compound; symmetry; system; theory; remark; result; experiment
spinel MnRh2O4; -; -; r2SCAN; -; net magnetization 0.0 μB/atom; -
rhombohedral ZrSnO3; R-3, No. 148; -; HSE06+D3; -; net magnetization 0.0 μB/atom; -
tetragonal CaFe4B4(110) surface; P42/n, No. 86; -; r2SCAN; -; surface energy per unit area 2.1 J/m2; -
cubic Cs3OCl; Pm-3m, No. 221; -; r2SCAN; -; B_0 17 GPa; -
ZnMnFe4O8; F-43m; -; r²SCAN+U; -; net magnetization 1.1 μB/atom; Mn0.5Zn0.5Fe2O4 (alloy, spinel, Fd-3m): saturation moment per atom = 1 μB
trigonal Mg2VO3; P-3m1, No. 164; start: r²SCAN; DFT (r²SCAN); -; band gap of the r2SCAN starting point for G0W0 1.94 eV; -
monoclinic Sc4Al2O9; P21/c, No. 14; -; DD-r²SCANH; -; calculated band gap 7.5 eV; -
elpasolite Rb2NaScF6; -; -; r2SCAN; -; B_0 45 GPa; -
GeSi7; P-43m; -; HSE06; -; calculated band gap 1.0 eV; -
A15 V3Si(210) surface; -; -; r2SCAN; -; surface energy per unit area 2.5 J/m2; -
cubic Cu3MoSe4; P-43m, No. 215; -; r²SCAN+rVV10; -; "calculated density 5.76 g/cc; decomposition energy ΔE_d (compound minus competing phases) 77 meV per atom; cohesive energy of the solid 3.97 eV per atom; electronic DOS g(E_F) 0.50 per eV per atom"; -
tetragonal Fe3Co4Ge(100) surface; P4/mmm, No. 123; -; r2SCAN; -; surface energy per unit area 2.3 J/m2; -
tetragonal AlSi2P; I-42d, No. 122; -; the RPA on formation and cohesion (on r²SCAN's orbitals); -; "formation energy from exact exchange plus RPA correlation (EXX+RPA) -0.03 eV per atom; RPA cohesive energy 3.91 eV per atom"; -
tetragonal CoZn3; I4/mmm, No. 139; -; r2SCAN; -; magnetization μ_0M (r2SCAN) 0.24 T; -
tetragonal CdIn2SiAs4; I-4, No. 82; -; r2SCAN; -; "shear modulus G 31 GPa; modulus of elasticity in tension 79.4 GPa"; -
Sr2CuO4; I4/mmm; -; r²SCAN+DMFT at 600 K; -; share of the density of states projected onto magnetic ions at the poorer gap edge in dynamical mean-field theory (0 if there is no gap or a wide band sets it) 0.00 %; -
chalcopyrite-type BeSiP2; -; -; r²SCAN+rVV10; -; B_0 101 GPa; -
Li2ZrN2; P-3m1; -; r2SCAN; -; "shear modulus G 122 GPa; modulus of elasticity in tension 285 GPa"; -
tetragonal TlCu4S3(102) surface; P4/mmm, No. 123; -; r2SCAN; -; surface energy per unit area 0.3 J/m2; -
cubic K2HfF6; Fm-3m, No. 225; -; r2SCAN; -; "shear modulus G 7 GPa; modulus of elasticity in tension 17 GPa"; -
inverse perovskite Sr3GeO(010) surface; Pnma, No. 62; -; r²SCAN+rVV10; may be polar; surface energy per unit area 1.0 J/m2; -
monoclinic ZrV2O6; Cm, No. 8; -; r²SCAN+U; -; net magnetization 0.0 μB/atom; -
Heusler Ni2ZrIn; Fm-3m; -; PBEsol; -; "shear modulus G 59 GPa; modulus of elasticity in tension 157 GPa"; -
Au2Bi; Fd-3m; -; r2SCAN; -; average volume per atom 22 Å³ per atom; volume = 20.87 Å³/atom (diffraction)